Task: estimate the PET-OMat-S (machine-learned potential) result for HfTiNi3CuGa2 (#156) (1 + 1 superlattice).
Answer: elastic constant C44 51.85 GPa, highest zone-centre vibration of the computed cell 252.9 cm⁻¹, Poisson's ratio (Hill average) 0.323, longitudinal speed of sound in a polycrystal 5.031 km/s, transverse speed of sound in a polycrystal 2.575 km/s and elastic Debye temperature 355.6 K

Task: estimate the MACE-MPA-0 (machine-learned potential) result for Ti2CuAl2 (#107).
Answer: elastic constant C44 111.2 GPa, highest zone-centre vibration of the computed cell 291.3 cm⁻¹, Poisson's ratio (Hill average) 0.275, longitudinal speed of sound in a polycrystal 6.911 km/s, transverse speed of sound in a polycrystal 3.849 km/s and elastic Debye temperature 516.0 K

Task: estimate the r2SCAN result for germanium diselenide (#122).
Answer: elastic constant C44 23.13 GPa, Poisson's ratio (Hill average) 0.233, longitudinal speed of sound in a polycrystal 2.860 km/s, transverse speed of sound in a polycrystal 1.688 km/s and elastic Debye temperature 183.1 K

Q: What does PET-OMAD-S (machine-learned potential) give for Sr2Ag4ZnGe3 (#115)?
A: The elastic constant C44 is 23.46 GPa, the highest zone-centre vibration of the computed cell is 198.7 cm⁻¹, the Poisson's ratio (Hill average) is 0.353, the longitudinal speed of sound in a polycrystal is 3.669 km/s, the transverse speed of sound in a polycrystal is 1.749 km/s and the elastic Debye temperature is 212.7 K.

Q: What does MACE-MPA-0 (machine-learned potential) give for Nb5RuSiGe (#115) (2 + 2 superlattice)?
A: The elastic constant C44 is 60.96 GPa, the Poisson's ratio (Hill average) is 0.329, the longitudinal speed of sound in a polycrystal is 6.042 km/s, the transverse speed of sound in a polycrystal is 3.053 km/s and the elastic Debye temperature is 401.7 K.

Q: What does SevenNet-0 (machine-learned potential) give for Sc4CoZnAl2 (#166)?
A: The elastic constant C44 is 18.48 GPa, the highest zone-centre vibration of the computed cell is 262.5 cm⁻¹, the Poisson's ratio (Hill average) is 0.375, the longitudinal speed of sound in a polycrystal is 4.954 km/s, the transverse speed of sound in a polycrystal is 2.217 km/s and the elastic Debye temperature is 282.9 K.

Q: What does EAM (force field) give for MoPt2 (#139)?
A: The elastic constant C44 is 70.92 GPa, the Poisson's ratio (Hill average) is 0.406, the longitudinal speed of sound in a polycrystal is 3.929 km/s, the transverse speed of sound in a polycrystal is 1.566 km/s and the elastic Debye temperature is 212.7 K.

Task: estimate the PET-OMat-S (machine-learned potential) result for CsBiTe2 (#160).
Answer: elastic constant C44 13.32 GPa, highest zone-centre vibration of the computed cell 120.4 cm⁻¹, Poisson's ratio (Hill average) 0.284, longitudinal speed of sound in a polycrystal 2.607 km/s, transverse speed of sound in a polycrystal 1.433 km/s and elastic Debye temperature 136.5 K

Q: What does PET-OMat-S (machine-learned potential) give for ZrTaV2Ge2 (P4mm)?
A: The elastic constant C44 is 94.80 GPa, the highest zone-centre vibration of the computed cell is 306.4 cm⁻¹ and the Poisson's ratio (Hill average) is 0.358.

Q: What does SevenNet-0+D3(BJ) (machine-learned potential) give for BaGaSb (P3m1) (remark: doubtful: it relaxed to a cell whose proportions differ from the given one's by over 8%)?
A: The elastic constant C44 is 14.53 GPa, the highest zone-centre vibration of the computed cell is 136.5 cm⁻¹, the Poisson's ratio (Hill average) is 0.388, the longitudinal speed of sound in a polycrystal is 2.790 km/s, the transverse speed of sound in a polycrystal is 1.192 km/s and the elastic Debye temperature is 127.0 K.

Task: estimate the HSE06 result for SrLiP (#187).
Answer: elastic constant C44 20.99 GPa, Poisson's ratio (Hill average) 0.214, longitudinal speed of sound in a polycrystal 5.336 km/s, transverse speed of sound in a polycrystal 3.219 km/s and elastic Debye temperature 376.2 K

Task: estimate the SevenNet-l3i5 (machine-learned potential) result for LaRh2Si2N (I4/mmm).
Answer: elastic constant C44 31.58 GPa, Poisson's ratio (Hill average) 0.398, longitudinal speed of sound in a polycrystal 5.572 km/s, transverse speed of sound in a polycrystal 2.298 km/s and elastic Debye temperature 305.8 K

Experimentally, SrO (Fm-3m) has a Poisson's ratio of 0.235 (isotropic average of measured elastic constants) and a transverse speed of sound of 3.49 km/s (240 K, Hill average of single-crystal elastic constants). Experimentally, SrO (phase not stated) has a longitudinal speed of sound of 5.899 km/s (80 K, Hill average of single-crystal elastic constants). Experimentally, SrO (rock salt, Fm-3m) has a Debye temperature of 438.1 K (298 K, from elastic constants, Hill average of single-crystal elastic constants, ultrasonic pulse).
Task: estimate the WC result for SrO (P63/mmc).
Answer: elastic constant C44 40.55 GPa, Poisson's ratio (Hill average) 0.271, longitudinal speed of sound in a polycrystal 5.600 km/s, transverse speed of sound in a polycrystal 3.140 km/s and elastic Debye temperature 408.8 K

Task: estimate the PET-OMat-S (machine-learned potential) result for BaSrMg2P2H2 (P3m1) (1 + 1 superlattice).
Answer: elastic constant C44 36.20 GPa, Poisson's ratio (Hill average) 0.219, longitudinal speed of sound in a polycrystal 4.680 km/s, transverse speed of sound in a polycrystal 2.807 km/s and elastic Debye temperature 338.4 K

Task: estimate the EAM (force field) result for MoPd3 (#139).
Answer: elastic constant C44 55.39 GPa, highest zone-centre vibration of the computed cell 202.5 cm⁻¹, Poisson's ratio (Hill average) 0.401, longitudinal speed of sound in a polycrystal 4.140 km/s, transverse speed of sound in a polycrystal 1.685 km/s and elastic Debye temperature 227.5 K

Task: estimate the PET-OMAD-S (machine-learned potential) result for Ir2Pb3 (#164).
Answer: elastic constant C44 40.25 GPa, highest zone-centre vibration of the computed cell 130.6 cm⁻¹, Poisson's ratio (Hill average) 0.397, longitudinal speed of sound in a polycrystal 3.024 km/s, transverse speed of sound in a polycrystal 1.252 km/s and elastic Debye temperature 150.6 K

Q: What does PET-OMat-S (machine-learned potential) give for Ti4GeB2P (#187)?
A: The elastic constant C44 is 111.3 GPa, the highest zone-centre vibration of the computed cell is 590.4 cm⁻¹, the Poisson's ratio (Hill average) is 0.251, the longitudinal speed of sound in a polycrystal is 7.246 km/s, the transverse speed of sound in a polycrystal is 4.177 km/s and the elastic Debye temperature is 573.0 K.

Q: What does PET-OMat-S (machine-learned potential) give for AgCu (#166)?
A: The elastic constant C44 is 28.51 GPa, the highest zone-centre vibration of the computed cell is 204.2 cm⁻¹, the Poisson's ratio (Hill average) is 0.377, the longitudinal speed of sound in a polycrystal is 3.898 km/s, the transverse speed of sound in a polycrystal is 1.731 km/s and the elastic Debye temperature is 235.9 K.

Q: What does PET-MAD-S 1.6 (machine-learned potential) give for Hf6GeBi2 (#174)?
A: The elastic constant C44 is 66.40 GPa, the highest zone-centre vibration of the computed cell is 219.6 cm⁻¹, the Poisson's ratio (Hill average) is 0.328, the longitudinal speed of sound in a polycrystal is 3.558 km/s, the transverse speed of sound in a polycrystal is 1.801 km/s and the elastic Debye temperature is 214.3 K.

Q: What does PET-OMAD-S (machine-learned potential) give for VZnAl2 (#119)?
A: The elastic constant C44 is 91.78 GPa, the highest zone-centre vibration of the computed cell is 360.4 cm⁻¹, the Poisson's ratio (Hill average) is 0.229, the longitudinal speed of sound in a polycrystal is 6.781 km/s, the transverse speed of sound in a polycrystal is 4.019 km/s and the elastic Debye temperature is 548.8 K.

Task: estimate the SevenNet-0 (machine-learned potential) result for Sc4CoZnAlGa (#166) (2 + 2 superlattice).
Answer: elastic constant C44 17.33 GPa, Poisson's ratio (Hill average) 0.384, longitudinal speed of sound in a polycrystal 4.743 km/s, transverse speed of sound in a polycrystal 2.060 km/s and elastic Debye temperature 264.1 K

Q: What does PET-OMat-S (machine-learned potential) give for HfNiCuAl (#164)?
A: The elastic constant C44 is 63.37 GPa, the highest zone-centre vibration of the computed cell is 334.6 cm⁻¹, the Poisson's ratio (Hill average) is 0.294, the longitudinal speed of sound in a polycrystal is 4.973 km/s, the transverse speed of sound in a polycrystal is 2.688 km/s and the elastic Debye temperature is 363.8 K.

Q: What does PET-OMat-S (machine-learned potential) give for Ti2Fe4AlGa (P4/mmm) (1 + 1 superlattice)?
A: The elastic constant C44 is 85.85 GPa, the Poisson's ratio (Hill average) is 0.253, the longitudinal speed of sound in a polycrystal is 6.211 km/s, the transverse speed of sound in a polycrystal is 3.571 km/s and the elastic Debye temperature is 508.9 K.

In the lab, SnO2 (P42/mnm) shows a C44 of 103 GPa (single crystal, ultrasonic pulse superposition), a Poisson's ratio of 0.291 (polycrystal, 293 K), a longitudinal speed of sound of 7.14 km/s (rutile, polycrystal), a transverse speed of sound of 3.84 km/s (rutile) and a Debye temperature of 563 K (rutile).
Task: estimate the rigid-ion Morse (force field) result for rutile SnO2 (P42/mnm).
Answer: elastic constant C44 125.5 GPa, Poisson's ratio (Hill average) 0.269, longitudinal speed of sound in a polycrystal 7.277 km/s, transverse speed of sound in a polycrystal 4.091 km/s and elastic Debye temperature 592.5 K

As measured, AgGaSe2 (chalcopyrite, I-42d) has a Debye temperature of 156 K.
Q: What does SevenNet-0+D3(BJ) (machine-learned potential) give for silver gallium selenide (#115)?
A: The elastic constant C44 is 9.60 GPa, the Poisson's ratio (Hill average) is 0.410, the longitudinal speed of sound in a polycrystal is 3.420 km/s, the transverse speed of sound in a polycrystal is 1.334 km/s and the elastic Debye temperature is 154.9 K.

Task: estimate the PET-OMat-S (machine-learned potential) result for GdNiSn (P63/mmc).
Answer: elastic constant C44 47.74 GPa, highest zone-centre vibration of the computed cell 194.8 cm⁻¹, Poisson's ratio (Hill average) 0.304, longitudinal speed of sound in a polycrystal 3.754 km/s, transverse speed of sound in a polycrystal 1.991 km/s and elastic Debye temperature 239.2 K

Task: estimate the MACE-MPA-0 (machine-learned potential) result for BaLi2O2 (#141).
Answer: elastic constant C44 26.33 GPa, highest zone-centre vibration of the computed cell 734.2 cm⁻¹, Poisson's ratio (Hill average) 0.297, longitudinal speed of sound in a polycrystal 4.928 km/s, transverse speed of sound in a polycrystal 2.649 km/s and elastic Debye temperature 347.4 K

Q: What does MACE-MPA-0 (machine-learned potential) give for Rh2Ag (#164)?
A: The elastic constant C44 is 47.43 GPa, the Poisson's ratio (Hill average) is 0.323, the longitudinal speed of sound in a polycrystal is 4.769 km/s, the transverse speed of sound in a polycrystal is 2.440 km/s and the elastic Debye temperature is 327.9 K.

Q: What does PBEsol give for BaPb2 (#164)?
A: The elastic constant C44 is 25.63 GPa, the Poisson's ratio (Hill average) is 0.287, the longitudinal speed of sound in a polycrystal is 2.575 km/s, the transverse speed of sound in a polycrystal is 1.408 km/s and the elastic Debye temperature is 141.0 K.

Q: What does PET-OMAD-S (machine-learned potential) give for HgBiAs (#160)?
A: The elastic constant C44 is 10.72 GPa, the highest zone-centre vibration of the computed cell is 157.6 cm⁻¹, the Poisson's ratio (Hill average) is 0.326, the longitudinal speed of sound in a polycrystal is 1.962 km/s, the transverse speed of sound in a polycrystal is 0.996 km/s and the elastic Debye temperature is 110.4 K.

Q: What does PET-MAD-S 1.6 (machine-learned potential) give for LaCdSi (#109)?
A: The elastic constant C44 is 29.80 GPa, the highest zone-centre vibration of the computed cell is 287.7 cm⁻¹, the Poisson's ratio (Hill average) is 0.314, the longitudinal speed of sound in a polycrystal is 4.277 km/s, the transverse speed of sound in a polycrystal is 2.227 km/s and the elastic Debye temperature is 253.1 K.

Experiment gives CdTe (F-43m) a Poisson's ratio of 0.4. Experiment gives CdTe (cubic, F-43m) a Debye temperature of 160 K. Experiment gives CdTe (zincblende, F-43m) a longitudinal speed of sound of 3.4 km/s (300 K) and a transverse speed of sound of 1.7 km/s (300 K).
Q: What does PBEsol give for wurtzite cadmium telluride (#186)?
A: The elastic constant C44 is 11.79 GPa, the Poisson's ratio (Hill average) is 0.352, the longitudinal speed of sound in a polycrystal is 3.218 km/s, the transverse speed of sound in a polycrystal is 1.539 km/s and the elastic Debye temperature is 158.7 K.